Task: estimate the HSE06 result for Ca6 O8 Ta1 in Fm3̄m.
Answer: formation energy from the elements -2.93 eV/atom

Q: What does PBEsol give for the (101̄0) surface plane of Ag3 Mg4 Pd2 in P3̄m1 (3.9 Å thick)?
A: The calculated electronic band gap is 0.00 eV.

Task: estimate the r²SCAN result for the (101) surface plane of C2 N1 Zr6 in P4₂/mnm (9.5 Å thick).
Answer: specific surface energy 2.41 J/m^2

Q: What does PBEsol give for a neutral C interstitial in ScZr4Se8 in R-3m (26-atom cell)?
A: The mean density of states in a window of roughly ±0.4 eV centred on EF is 0.331 states/eV per atom.

Q: What does HSE06 give for Ruddlesden-Popper SrSm₂Al₂O₇?
A: The maximum atom-resolved spin moment is 4.958 μB.

Task: estimate the r²SCAN result for a (100) slab of Co1 Ni1 Pt2 (~9 Å thick ({110} of the parent tetragonal lattice)) (remark: doubtful: the cell isn't fully relaxed).
Answer: calculated electronic band gap 0.00 eV

Q: What does r2SCAN+D3(BJ) give for GaAl4P4As in Imm2?
A: The calculated smallest direct gap is 1.683 eV.

Task: estimate the HSE06 result for the (101̄0) surface plane of Cu2 Sn1 Zr1 in P6₃/mmc (3.7 Å thick).
Answer: calculated electronic band gap 0.00 eV

Q: What does PBEsol give for F8 Fe2 Hf1 in I4̄2m (remark: without LO-TO splitting)?
A: The highest-frequency Γ mode without LO–TO splitting is 593 cm⁻¹.

Q: What does r²SCAN give for the (110) surface plane of Ga1 Mn2 W1 in P4/mmm (6.3 Å thick)?
A: The calculated electronic band gap is 0.00 eV.

Task: estimate the rVV10 result for a sheet of Sn2Se3 in R-3m (2 layers).
Answer: mean density of states in a window of roughly ±0.2 eV centred on EF 0.479 states/eV per atom

Task: estimate the HSE06 result for K3WO3F3 in R3.
Answer: lattice parameter a 6.250 angstrom and lattice parameter c 15.56 angstrom

Q: What does mTASK give for ordered Ga₀.₅Al₀.₅P₀.₇₅Sb₀.₂₅ in Pm?
A: The calculated largest spacing between adjacent energy levels near the Fermi level is 1.497 eV and the calculated HOMO-LUMO gap is 1.497 eV.

Task: estimate the evGW@r2SCAN result for ordered Hg₀.₂Zn₀.₈S in I4̄.
Answer: calculated largest spacing between adjacent energy levels near the Fermi level 2.884 eV and calculated HOMO-LUMO gap 2.884 eV

Task: estimate the HISS result for the (110) surface plane of Cu1 Hf1 Ti1 in P4/nmm (4.3 Å thick).
Answer: work function Φ 4.24 eV

Q: What does PET-OMAD-S (machine-learned potential) give for ordered Sn₀.₀₆₂₅Ge₀.₈₇₅Si₀.₀₆₂₅ in P3m1?
A: The elastic tensor component C44 is 32.33 GPa, the polycrystalline Poisson's ratio ν (Hill average) is 0.244 and the estimated Vickers hardness (empirical correlation) is 5.601 GPa.

Q: What does HSE06 give for the (110) surface plane of Mg4 Nb1 Rh5 in P4/mmm (8.8 Å thick)?
A: The work function Φ is 4.36 eV.

Q: What does r²SCAN give for In7NAs6 in R3m?
A: The lattice parameter a is 4.218 angstrom and the lattice parameter c is 72.39 angstrom.

Task: estimate the HSEsol+SOC result for Ge1 Pt2 Si2 in P2₁/m.
Answer: mean density of states in a window of roughly ±0.2 eV centred on EF 0.262 states/eV per atom

Q: What does MGGAC give for the (101) surface plane of ordered In₀.₅Ga₀.₅Te in I4/mcm (13.0 Å thick)?
A: The ionization energy is 4.33 eV.

Task: estimate the HSE06+D3 result for rhombohedral diantimony tritelluride.
Answer: calculated largest spacing between adjacent energy levels near the Fermi level 0.563 eV and calculated HOMO-LUMO gap 0.563 eV
In the lab, Sb2Te3 (R-3m) shows a band gap of 0.3 eV (tetradymite, 298 K).

Task: estimate the PBEsol result for the Ti_Ga defect in β-gallium monoselenide in P6₃/mmc (sublattice concentration 1/16).
Answer: total magnetization of the cell 1 μB and maximum atom-resolved spin moment 1.029 μB

Q: What does PBEsol give for Cs2LaBiSe4 in P2/m?
A: The Debye temperature from elastic constants is 185.2 K.

Task: estimate the r²SCAN result for the (100) surface plane of ordered In₀.₄Ga₀.₆As₀.₆Sb₀.₄ in Imm2 (6.3 Å thick).
Answer: mean NN distance 2.533 angstrom, slab thickness between the outermost nuclei 5.011 angstrom and minimum nearest-neighbour distance 2.430 angstrom

Q: What does HSE06 give for S3 Sr1 Y2 in P3̄m1?
A: The mean density of states in a window of roughly ±0.2 eV centred on EF is 0.268 states/eV per atom.

Q: What does r²SCAN give for the (11-20) surface of BaPtBi in P63/mmc (9.4 Å film)?
A: The work function Φ is 3.58 eV.

Task: estimate the HSE06 result for a neutral Ta-on-Hf antisite (site 2 of 2) in a sheet of Hf3TaSe8 (36-atom cell).
Answer: mean density of states in a window of roughly ±0.4 eV centred on EF 0.206 states/eV per atom

Task: estimate the PBEsol+SOC result for the Zr_Ca defect in scheelite calcium wolframate (dopant: Zr, 25%) (remark: doubtful: the moment doesn't fit the electron count, so bands are partly filled on this k-mesh).
Answer: calculated largest spacing between adjacent energy levels near the Fermi level 3.069 eV and calculated HOMO-LUMO gap 0.000 eV

Task: estimate the PBEsol result for the (11-20) surface of Cu7Al in R-3m (5.2 Å film).
Answer: specific surface energy 1.71 J/m^2

Q: What does r²SCAN give for Be substituting for Ni in L12 Ni3Fe in Pm-3m (1 in 24) (remark: doubtful)?
A: The total magnetization of the cell is 40.13 μB.

Q: What does HSE06 give for the Si_O defect in scheelite-type calcium molybdenum oxide (sublattice concentration 1/16)?
A: The calculated largest spacing between adjacent energy levels near the Fermi level is 1.509 eV, the calculated HOMO-LUMO gap is 1.509 eV, the total magnetization of the cell is 0.000 μB and the maximum atom-resolved spin moment is 0.500 μB.
As measured, undoped CaMoO4 (tetragonal scheelite, I41/a) has a band gap of 3.79 eV (powder, UV-vis diffuse reflectance).

Q: What does r2SCAN+rVV10 give for the Se_Pt (q = 0) defect in Pt1 S2 Se2 Ti1 in Pm (supercell of 24 atoms)?
A: The calculated largest spacing between adjacent energy levels near the Fermi level is 0.757 eV and the calculated HOMO-LUMO gap is 0.757 eV.